formula & symmetry & method & remark & result & observed \\
\hline
CsP2IO8 & C2/m & hybrid DFT (HSE06) & - & theoretical minimum direct band gap 3.94 eV; theoretical E$_{g}$^SOC 3.37 eV; theoretical direct band gap with SOC 3.58 eV & - \\
triclinic ordered GeSe$_{0.75}$S$_{0.25}$ & No. 2 & hybrid DFT (HSE06) & - & theoretical minimum direct band gap 1.45 eV; theoretical E$_{g}$^SOC 1.44 eV & GeSe0.75S0.25 (alloy, Pnma): band gap = 1.27 eV (nanostructure, diffuse reflectance) \\
tetragonal RbTlIn$_{2}$Br$_{8}$ & No. 82 & r²SCAN+rVV10 & - & theoretical minimum direct band gap 3.42 eV; theoretical E$_{g}$^SOC 3.19 eV & - \\
triclinic C$_{14}$H$_{21}$NO$_{2}$S & No. 1 & hybrid DFT (HSE06) & - & theoretical minimum direct band gap 4.99 eV; theoretical E$_{g}$^SOC 4.99 eV & - \\
orthorhombic ordered Mg$_{0.5}$Zn$_{0.5}$Te & No. 33 & r²SCAN+rVV10 & - & theoretical minimum direct band gap 2.49 eV; theoretical E$_{g}$^SOC 2.24 eV & - \\
Nd4Si3S12 & R3c & hybrid DFT (HSE06) & 4f levels left out & theoretical minimum direct band gap 3.00 eV & - \\
tetragonal La$_{2}$CuTi$_{3}$O$_{10}$ & No. 119 & hybrid DFT (HSE06) & - & theoretical minimum direct band gap 3.61 eV & - \\
orthorhombic CsHfON & No. 29 & hybrid DFT (HSE06) & - & theoretical minimum direct band gap 4.34 eV; theoretical E$_{g}$^SOC 4.34 eV; theoretical direct band gap with SOC 4.34 eV & - \\
cubic TlPdF$_{3}$ & No. 221 & DFT (r2SCAN) & - & theoretical minimum direct band gap 1.93 eV; theoretical E$_{g}$^SOC 1.68 eV & - \\
cubic Rb$_{4}$BaPu$_{3}$O$_{12}$ & No. 229 & hybrid DFT (HSE06) & - & theoretical minimum direct band gap 2.14 eV & - \\
monoclinic RbSrSiO$_{3}$(OH) & No. 4 & hybrid DFT (HSE06) & - & theoretical minimum direct band gap 5.74 eV; theoretical E$_{g}$^SOC 5.74 eV & - \\
InS & P63/mmc & hybrid DFT (HSE06) & - & theoretical minimum direct band gap 1.63 eV; theoretical E$_{g}$^SOC 1.63 eV & InS (orthorhombic, Pnnm): band gap = 1.9 eV; InS (β, orthorhombic): smallest direct gap = 2.58 eV \\